Computed values

Bi3SbTe6 (space group Pm), +2.4% uniaxial strain along [100]; rev-vdW-DF2; V/N: 35 Å³/atom
SiGe (space group P3m1, trigonal), uniaxially strained by +3.6% along [11-20], zero transverse strain; Tersoff (force field) (remark: without LO-TO splitting); top zone-centre optical mode: 487 cm-1; vs experimental value: Si0.5Ge0.5 (diamond-type random alloy, Fd-3m): highest zone-centre phonon = 490 cm⁻¹ (film, 300 K, Raman scattering)
Mo₂S₃Se (space group P-6m2, hexagonal); PBE+D3(BJ); energy relative to the ordered P3m1 structure: 2.304 meV/atom
HfZr₂TiSi₈ (space group Cm, monoclinic), [001]–[010] shear strain: +2.25%; LDA; N(E) within ~0.4 eV of EF: 0.269 states/eV per atom
BaSnP2O8 (space group C2/m), -4.5% uniaxial strain along [010]; PBE+D3; average electron effective mass: 0.69 mₑ
Na₃Ag₃O₂I₂ (space group P-4m2, tetragonal); MACE-MPA-0 (machine-learned potential); lowest optical-branch frequency at the BZ center (negative for an imaginary mode): 51.07 cm-1
NbW3S8, sheet, -1.2% uniaxial strain along a shortest lattice vector; r2SCAN; N(E) within ~0.2 eV of EF: 0.301 states/eV per atom
CdAs₂O₆ (space group P-31m, trigonal); r2SCAN; calculated band gap: 2.8 eV